In the lab, H3PO4 (P21/c) shows a formation enthalpy of -306.2 kcal/mol (relative to white phosphorus). H3PO4 [P21/c] was studied in HSEsol, where its formation energy equals -1.7 eV/atom.

As measured, In4 Te3 (Pnnm) has a = 12.756, b = 15.63, c = 4.441 Å (diffraction, on the paper's own axes). Within B3LYP, In4 Te3 [Pnnm] (remark: it relaxed far from the starting structure) is found to have a lattice constant a of 13.389 Å, a lattice constant b of 17.484 Å and a lattice constant c of 4.503 Å.

Experimentally, ZnAl2O4 (Fd-3m) has a static permittivity of 8.5 (ceramic, at 12.3 GHz). Within DFT (r2SCAN), ZnAl₂O₄ spinel [Fd3̄m] is found to have a static dielectric constant of 8.

In the lab, I (Cmce) shows a refractive index of 3.34 (at 1800 nm). orthorhombic I [Cmce] was studied in PBE+D3 (remark: of the electrons alone, at long wavelengths), where its refractive index equals 3.89 and its birefringence equals 3.45.